DFT results

crystal; symmetry; case; method; remark; V/N [Å3/atom]; experiment
LaZnSn₂Si; No. 107; -; r2SCAN+SOC; -; 24.0; -
GaAl4N2Sb3; I-4m2; -; HSE; -; 19.4; -
HfZrV₂Si₂; No. 107; -; r²SCAN; -; 16.1; -
Co₂SbAsS₂; No. 4; uniaxial strain ε = +1% along [001]; LDA; -; 14.8; -
Mg₂GaSi; No. 38; uniaxial strain ε = -2.25% along [100]; r²SCAN; -; 18.9; -
LaTaN2S; P4mm; -; SCAN+rVV10; -; 17.8; -
HfAg5; P4/mmm; +2% biaxial strain in the (001) plane; HSE; -; 18.6; -
Cs2HfCl4Br2; C2/m; -; GGA-PBEsol; -; 31.8; -
GaBP₂; No. 160; (0001) in-plane biaxial strain of +2%; LDA; -; 16.1; -
HgZn₃SeTe₃; No. 160; -; HSE; -; 29.0; -
GaAl₂P₃; No. 44; (001) in-plane biaxial strain of +3%; r²SCAN; -; 21.0; -
germania (GeO₂); No. 15; -; r2SCAN+rVV10; -; 12.9; GeO2 (P42/mnm): volume = 9.21 Å³/atom (diffraction)
lithium magnesium borate (LiMgBO₃); No. 2; -; r²SCAN; -; 9.5; -
tetragonal zircon BVO; -; -; r²SCAN; -; 14.4; volume = 14.63 Å³/atom (diffraction)
CaRu3SnGe; P-6m2; -; r²SCAN; doubtful; 18.6; -
ZnN₂F₂; No. 12; at p = 2 GPa; LDA; -; 11.9; -